Calculated properties

[MACE-MPA-0 (machine-learned potential)] Be2SnZn2Te5 (Imm2, #44) (remark: doubtful: the cell is unstable against strain in DFT): bulk elastic modulus = 38 GPa
[DFT-HSE06] Hg3HfTi2N6 (C2/m, #12): lowest optical phonon frequency at Γ (imaginary shown as negative) = 42.66 cm^-1
[MACE-MPA-0 (machine-learned potential)] Li3PTeSe3 (Cm, #8) (remark: without LO-TO splitting): highest phonon wavenumber at q = 0 (without LO–TO splitting) = 395 cm^-1
[PET-OMAD-S+D3(BJ) (machine-learned potential)] Al3NP2 (C222): Debye temperature from elastic constants = 570.5 K
[PET-OMAD-S (machine-learned potential)] BaCu2AlS4 (I-42m, #121): volume = 20.4 Å³/atom
[DFT-r2SCAN] MgAg6Al (P4/mmm, #123): ρ(300 K) = 5.8 μΩ-cm
[DFT-r2SCAN] Mo2IrRh (P4/mmm, #123), +1.6% equibiaxial strain in (001): theoretical energy gap = 0.00 eV
[DFT-r2SCAN] ordered Ga0.6Al0.4As0.2Sb0.8 (R3m, #160), under uniaxial strain of -0.8% in the [0001] direction: average strain perpendicular to the loading direction = 0.164 %
[DFT-r2SCAN] Mo3Cu2 (I4/mmm, #139) (remark: without LO-TO splitting): highest phonon wavenumber at q = 0 (without LO–TO splitting) = 243 cm^-1
[DFT-PBEsol] orthorhombic La2CuO4: formation energy per atom = -2.64 eV per atom
[DFT-HSE06] zinc-blende CdSe (F-43m, #216), under uniaxial strain of +3% in the [111] direction: theoretical energy gap = 1.40 eV; vs measured: unstrained CdSe (zincblende, F-43m): band gap = 1.7 eV (300 K)
[DFT (LDA)] CuGeBi (F-43m, #216): volume = 20.8 Å³/atom
[PET-OMat-S (machine-learned potential)] Zr3V3Au2 (R32): formation energy per atom = -0.14 eV per atom
[SevenNet-0 (machine-learned potential)] InGa3NAs3 (Pm), +2% biaxial strain in the (010) plane: lowest optical phonon frequency at Γ (imaginary shown as negative) = 44.89 cm^-1
[r²SCAN+D3(BJ)-ATM+SOC] WTiSi3C5 (P3m1, #156), under uniaxial strain of -2.4% in the [11-20] direction: volume = 11.2 Å³/atom
[RPA@r²SCAN] Ce2N2Te (P-3m1): formation energy per atom = -1.61 eV per atom
[r²SCAN+D3(BJ)-ATM] ordered In0.5GaAl0.5O3 (R-3, #148): electron effective mass m* = 0.29 m0
[MACE-MPA-0 (machine-learned potential)] AlAsO4 (P21, #4): formation energy per atom = -2.15 eV per atom; vs measured: AlAsO4 (P3121): formation enthalpy = -1431.1 kJ/mol (298.15 K)
[DFT-r2SCAN] CsRbLi4Cl6 (C2/m): ε_∞ (isotropic average) = 2.568, n_∞ (orientational average) = 1.603
[r²SCAN+D3(BJ)] VZrS3Se (Cm, #8): volume = 20.9 Å³/atom
[DFT-HSE06] V2Al3 (C2/m, #12): bulk elastic modulus = 141 GPa
[DFT-HSE06] RbBiSeTe (R3m, #160), lattice fixed to that of RbBiSTe: theoretical direct gap E_g,dir = 2.018 eV
[OFR2] Hf2Ti2CN3 (Pmmm, #47): average DOS within approximately ±0.2 eV of the Fermi level = 0.346 states/eV per atom
[MN15-L] Heusler-type Mn3Si: theoretical energy gap = 0.00 eV; vs measured: band gap = 0 eV (a metal, no gap)